## GaPSe₄ [P4̄2c], As incorporated on the Se sublattice, substituted fraction x = 1/32
HSE06+D3 results
cell length a: 6.106 angstrom
cell parameter along the c axis: 9.202 angstrom
⟨d_NN⟩ (dopant site, 2-fold coordination): 2.390 angstrom
change in cell volume per atom: 0.181 %

## CuBi [Pmma]
r²SCAN+D3(BJ) results
cell length a: 5.113 angstrom
cell parameter along the b axis: 4.203 angstrom
cell parameter along the c axis: 7.982 angstrom
crystal density: 10.55 g cm⁻³
avg. NN distance r_NN: 2.639 angstrom
average spacing between adjacent layers: 7.982 angstrom
expt.: a = 5.189, b = 4.231, c = 7.867 Å (orthorhombic, Co2InTb type, 100 K, Pmma setting, synchrotron powder XRD, on the paper's own axes)